Computed values

Calculations on Ca3SbIBr2 (space group P4/mmm) with SevenNet-0 (machine-learned potential) yield a cell volume per atom of 34.8 Å³ per atom.
With MACE-MPA-0 (machine-learned potential), we obtain for ordered TaSi₀.₅Ge₁.₅ (space group C2) a bulk modulus K of 193 GPa.
Calculations on ordered Mg₀.₂₅Hg₀.₇₅S₀.₇₅Se₀.₂₅ (space group R3m) with GAM yield an E_f of -0.24 eV/atom.
Calculations on Ta₂Cu intermetallic (space group P2₁/m) with MS-B86bl yield a cell volume per atom of 15.7 Å³ per atom.
Calculations on HfCuZn₆ intermetallic (space group P4/mmm) with HSE06 (remark: without LO-TO splitting) yield an ω_max(Γ) of 198 cm^-1.
With PET-OMat-S (machine-learned potential), we obtain for ordered SnS₀.₄Se₀.₄Te₀.₂ (space group R3m) (-1.2% isotropic strain within the (101̄0) plane) a cell volume per atom of 27.9 Å³ per atom.
Calculations on AlIn6GaN8 (space group P3m1) with PBEsol (remark: without LO-TO splitting) yield an ω_max(Γ) of 739 cm^-1.
Calculations on InGa₅Bi₆ intermetallic (space group P3m1) (-3% isotropic strain within the (0001) plane) with BEEF-vdW yield a wavenumber of the lowest-lying optical phonon at the Brillouin zone centre (negative if imaginary) of 25.10 cm^-1.
Calculations on Zr₄AgAl₃ intermetallic (space group I4/mmm) with HISS yield a calculated E_gap of 0.00 eV.
Experimentally, As2O3 (P21/c) has a highest zone-centre phonon of 814 cm⁻¹ (Raman). With PBEsol, we obtain for As₂O₃ (space group P4̄2₁c) (remark: without LO-TO splitting) an ω_max(Γ) of 756 cm^-1.
Calculations on cubic ZrMnF₆ with PET-OMat-S (machine-learned potential) yield a cell volume per atom of 18.0 Å³ per atom.
With PBEsol, we obtain for the calcium magnesium selenide CaMg₃Se₄ (space group Cm) a wavenumber of the lowest-lying optical phonon at the Brillouin zone centre (negative if imaginary) of 39.74 cm^-1, an average high-frequency dielectric constant of 4.641 and an isotropically averaged refractive index n(λ → ∞) of 2.154.
With PBEsol, we obtain for Li₈SF₆ (space group R3̄) a cell volume per atom of 10.5 Å³ per atom.
With HSE06, we obtain for RhAg2 (space group I4/mmm) a calculated E_gap of 0.00 eV.
Calculations on the barium calcium bismuth bromide BaCaBiBr (space group R3̄m) with r2SCAN yield a reciprocal of the direction-averaged inverse hole effective mass of 1.544 m_0.
With HSE06, we obtain for LaEuPo2 (space group P4/mmm) (+1.5% shear strain between [001] and [100]) a magnetic moment per atom of 1.76 μ_B/atom.
As measured, GeO2 (rutile, P42/mnm) has a band gap of 4.6 eV (single crystal, spectroscopic ellipsometry). Calculations on GeO₂ (space group I4/m) with HSE06 yield a calculated minimum direct band gap of 5.048 eV.
Calculations on In₂CdGeSbAs₃ (space group Cm) (uniaxial strain ε = +1.5% along [010]) with SevenNet-l3i5 (machine-learned potential) yield a cell volume per atom of 29.8 Å³ per atom.
With r2SCAN, we obtain for Sc₃Zr intermetallic (space group Pm3̄m) a unit-cell edge length a of 4.590 Å, a mass density of 3.883 g/cc and an average nearest-neighbour interatomic distance of 3.245 Å.
Calculations on Y₂SbO₂ (space group I4/mmm) with OFR2 yield an E_f of -2.85 eV/atom.
Calculations on ordered Cd₀.₂₅Zn₀.₇₅Se₀.₂₅Te₀.₇₅ (space group R3m) with r2SCAN+rVV10 yield a calculated E_gap of 1.31 eV.
Measurements on GeSe (gamma, hexagonal layered, P63mc) at ambient pressure find a highest zone-centre phonon of 269 cm⁻¹ (Raman spectroscopy). With rVV10, we obtain for GeSe (space group I4/mmm) (external pressure of 2 GPa) (remark: without LO-TO splitting) an ω_max(Γ) of 188 cm^-1.
Calculations on zinc-blende BeSe (+1.12% [001]/[110] shear strain) with GFN1-xTB (tight binding) yield an energy relative to the unstrained structure of 0.580 meV atom⁻¹ and a shearing stress of 0.983 GPa.
Calculations on TaLuN₂O (space group Ima2) with PBEsol yield a mass density of 11.10 g/cc, an average nearest-neighbour interatomic distance of 2.061 Å, a unit-cell edge length a of 7.753 Å, a lattice parameter b of 5.502 Å, a lattice parameter c of 5.613 Å and a mean distance between the lutetium site and the 5 closest atoms of 2.287 Å.
Calculations on Pt₃Zr₃GeSi₂ (space group Imm2) with r2SCAN yield a reciprocal of the direction-averaged inverse hole effective mass of 0.421 m_0 and an ω_max(Γ) of the simulation cell of 317.1 cm^-1.
With HSE03, we obtain for the silver nickel aluminum oxide AgNi₂AlO₄ (space group I4̄2m) a cell volume per atom of 11.9 Å³ per atom.
With PET-OMat-S (machine-learned potential), we obtain for InGaAl2P2Sb2 (space group P2) (-1.2% biaxial strain in the (001) plane) (remark: without LO-TO splitting) an ω_max(Γ) of 373 cm^-1.
Calculations on PdS₂Cl₆ (space group P1̄) (external pressure of 4 GPa) with rVV10 yield a calculated minimum direct band gap of 1.011 eV.
Calculations on κ-AlCo₃C with TASK yield a DOS within ~0.2 eV of E_F of 0.475 states/eV per atom.
Calculations on BaMg2O3 (space group P-3m1) with PBEsol yield an electron effective mass m* of 0.58 m_0.
With rVV10, we obtain for ordered Ge₀.₅Sn₀.₅S (space group Amm2) an E_f of -0.48 eV/atom.
With HSE06, we obtain for the cadmium tin oxide Cd₆SnO₈ (space group Fm3̄m) a calculated E_gap of 1.44 eV.